DFT results

With DFT (PBEsol), we obtain for ordered BeCd₂Se₀.₅Te₂.₅ (space group Pmm2) (remark: without LO-TO splitting) a highest zone-center phonon frequency of 445 cm⁻¹.
Calculations on GaAlO3 (space group R3c) (-2% biaxial strain in the (0001) plane) with DFT (PBE) yield a volume of 9.1 Å³ per atom.
With r2SCAN meta-GGA, we obtain for Hf2Nb3N5 (space group R-3m) (at 5 GPa) a lattice constant a of 3.137 Å, a lattice constant c of 38.42 Å, a density of 10.74 g/cm³, a mean distance to the nearest neighbour of 2.208 Å, a shortest distance from Nb to its first shell of neighbours of 2.204 Å and a longest distance from Nb to its first shell of neighbours of 2.246 Å.
Calculations on Y₃InN₄ (space group I4/mmm) with AM05 yield a calculated band gap of 0.82 eV.
With PET-OMat-S (machine-learned potential), we obtain for Nb₈C₅N (space group Cmmm) ((010)-plane biaxial strain: -0.5%) an energy relative to the unstrained cell of 1.075 meV/atom and a mean in-plane stress, positive in tension of -2.773 GPa.
With Stillinger-Weber (force field), we obtain for Cd5S3Se2 (space group R3m) a volume of 25.9 Å³ per atom.
With SevenNet-0 (machine-learned potential), we obtain for Sr2PbTiO6 (space group P4/mmm) a bulk modulus of 130 GPa.
With PET-MAD-S 1.6 (machine-learned potential), we obtain for rutile HfO₂ a shear modulus (Hill average) of 108.7 GPa, a Young's modulus (Hill average) of 280.5 GPa, an elastic constant C11 of 283.4 GPa, an elastic constant C12 of 192.5 GPa, an elastic constant C13 of 155.9 GPa and an elastic constant C33 of 461.3 GPa. As measured, HfO2 (P21/c) has a shear modulus of 109.2 GPa (powder, sonic resonance at room temperature). As measured, HfO2 (monoclinic, P21/c) has a Young's modulus of 240 GPa (298 K).
With DFT (PBE), we obtain for Zn3Ga2O6 (space group R3m) (+2% biaxial strain in the (0001) plane) an energy relative to the unstrained cell of 7.405 meV/atom and a mean in-plane stress, positive in tension of 5.124 GPa.
With PET-OMAD-S (machine-learned potential), we obtain for ordered Ge₀.₇Si₀.₃ (space group R3m) an elastic Debye temperature of 365.1 K.
With DFT (PBE), we obtain for wurtzite SiGe (space group P63mc) (+2.4% biaxial strain in the (10-10) plane, other dimensions held) a calculated band gap of 0.22 eV. Experimentally, Si0.5Ge0.5 (alloy, amorphous) has an optical gap of 1.45 eV (film, hydrogenated a-Si,Ge:H, about 50 at.% Ge, glow discharge, Tauc plot).
Calculations on ordered W₀.₅Mo₀.₅Ge₀.₅Si₁.₅ (space group Amm2) (-1.5% uniaxial deformation along [001]) with DFT (PBE) yield a volume of 13.9 Å³ per atom.
With r2SCAN meta-GGA, we obtain for Cu6SnGe (space group Pmm2) a formation energy of 0.03 eV per atom.
Calculations on InCu₃O₂ (space group P2) (-1.2% uniaxial deformation along [100]) with DFT (PBE) yield a longest distance from In to its first shell of neighbours of 2.562 Å and a mean transverse strain of 0.583 %.
With r2SCAN meta-GGA, we obtain for ZrGe₃O₈ (space group Cmmm) a formation energy of -2.20 eV per atom.
Calculations on ordered Ge₀.₅Si₀.₅O₂ (space group Fmmm) (P = 6 GPa) with HSE06@PBE yield a calculated smallest direct gap of 6.010 eV.
Calculations on FeCoNi (space group Imm2) with DFT (PBEsol) yield a formation energy of 0.02 eV per atom.
With DFT (PBEsol), we obtain for TiO₂ (space group P4₂/nmc) a density of 4.569 g/cm³, a mean distance to the nearest neighbour of 1.887 Å, a lattice constant a of 3.363 Å, a lattice constant c of 5.133 Å and a mean distance from the Ti site to its 4 nearest neighbours of 1.887 Å. In the lab, TiO2 (phase not stated) shows a density of 4.26 g/cm³ (theoretical density).
Calculations on MoSeTe (space group P-6m2) (+3% shear strain between [11-20] and [0001]) with r2SCAN+rVV10 (remark: without LO-TO splitting) yield a highest zone-center phonon frequency of 341 cm⁻¹.
Calculations on TaMoN (space group P4/nmm) (-0.8% uniaxial deformation along [100]) with PET-MAD-S 1.6 (machine-learned potential) yield an energy relative to the unstrained cell of 0.894 meV/atom and a uniaxial stress, positive in tension of -2.824 GPa.
With PBE0@PBE, we obtain for GaAl5P6 (space group Cm) (+3% biaxial strain in the (100) plane, other dimensions held) a calculated smallest direct gap of 3.156 eV.
Calculations on Ba₂CaTi₃O₉ (space group P-3m1) (at the lattice parameters of Ba₂SrTi₃O₉) with DFT (PBEsol) yield a calculated smallest direct gap of 1.986 eV.
With HSE06@PBE, we obtain for perovskite KZnF₃ (space group Pm-3m) (-0.75% uniaxial deformation along [001]) a calculated smallest direct gap of 7.910 eV.
Calculations on ZnSiN₂ (space group R-3m) ((0001)-plane biaxial strain: -3%) with SevenNet-l3i5 (machine-learned potential) yield an energy relative to the unstrained cell of 37.32 meV/atom and a mean in-plane stress, positive in tension of -23.93 GPa.